First-principles data

| crystal | symmetry | theory | remark | result | expt. |
|---|---|---|---|---|---|
| C15 YFe2 | - | DFT-r2SCAN | - | a 7.351 Å | a = 7.36 Å |
| BiCu3O2(SeO3)2Cl | Pmmn, #59 | revPBE+D3 | of the electrons alone, at long wavelengths | optical index n 2.56; optical anisotropy Δn 0.408 | - |